When orthorhombic InS is calculated with DFT (PBE) (remark: doubtful: it relaxed to a cell whose proportions differ from the given one's by over 8%), the cell volume per atom is 25.8 A^3/atom. As measured, it has a volume of 23.29 Å³/atom (diffraction).